We ran GW (G0W0 from r2SCAN) on n = 3 Ruddlesden–Popper Sr<sub>4</sub>Ti<sub>3</sub>O<sub>10</sub> and found that its theoretical band-gap energy is 3.7 eV. Experiment gives Sr4Ti3O10 (I4/mmm) a band gap of 3.39 eV (film, 49.3 nm, in the basal plane, ellipsometry and reflectivity).